First-principles data

r²SCAN gives BP7O10N6 (P1, triclinic) a volumetric mass density of 2.71 g cm⁻³, an energy relative to competing phases of 14 meV atom⁻¹ and an E_coh of 5.19 eV per atom.

r2SCAN+rVV10 gives ZrSnS (P4/nmm, tetragonal) a K0 of 111 GPa.

r²SCAN predicts that In2S3 (R-3m, rhombohedral) has a net magnetization of 0.00 μB/atom.

r²SCAN gives Mg7Zn3F20 (Pmn21) a net magnetization of 0.00 μB/atom.

r2SCAN+U gives Ag2CuCo3O6 (P-3m1) an atomic volume of 10.6 A^3/atom.

r2SCAN+U gives Tl5V3O12 (Ia-3d, cubic) a modulus of rigidity of 26 GPa and an E of 71 GPa.

Boltzmann equation in r2SCAN+rVV10 predicts that ZnGa2SnP4 (I-4, tetragonal) (temperature: 300) has a r²SCAN+rVV10 κl,avg at room temperature of 48.9 W m⁻¹ K⁻¹, a minimum principal component of κph(300 K) from the BTE at the r²SCAN level of 47.59 W m⁻¹ K⁻¹, a κL,max/κL,min at room temperature (r2SCAN, BTE) of 1.04, a mean ratio of phonon line width to phonon frequency at room temperature (DFT-BTE, r2SCAN) of 0.40 % and a coherence fraction κC/(κP + κC) at room temperature from r2SCAN BTE calculations of 0.14 %.

r²SCAN predicts that PdP (P6_3/mmc, hexagonal) has a K0 of 156 GPa.

r²SCAN predicts that the (110) surface of Cs3GaSb2 (Immm) has an ionization potential (IP) of 2.19 eV.

r2SCAN+rVV10 gives CdZnSb4O8 (P2, monoclinic) a calculated band gap of 2.93 eV.

r²SCAN gives BaFeN2 (C2/c, monoclinic) a modulus of rigidity of 26 GPa and an E of 69 GPa.

vdW-DF-cx predicts that TcTe2 (C2/m, monoclinic) has a net magnetization of 0.00 μB/atom.

strained cells' levels (r2SCAN, without spin-orbit coupling) gives Ba2AuP (Fm-3m, cubic) (temperature: 600, bands: hse06, carriers: holes, doping: 19) a deformation potential constant for holes of 1.2 eV.

HSE06, on the structure from r2SCAN+U predicts that TiVO4 (P-42_1m, tetragonal) has an electronic contribution to the dielectric constant of 6.83.

r²SCAN gives BaAu2(10-12) surface (P6/mmm, hexagonal) a surface energy per unit area of 0.65 J/m².

r2SCAN+rVV10 predicts that TlPF6 (R-3, rhombohedral) has an atomic volume of 13.7 A^3/atom. Experimentally, TlPF6 (Pa-3) has a volume of 15.64 Å³/atom (diffraction).